Simulation summary

crystal & space group & theory & result & experiment \\
\hline
Ca2Ge & Fm-3m & MS2 & V/N 30.6 A^3/atom & Ca2Ge (P63mc): volume = 31.39 Å³/atom (diffraction) \\
CaCN2 & R-3m & WC & theoretical electronic band gap 3.64 eV & - \\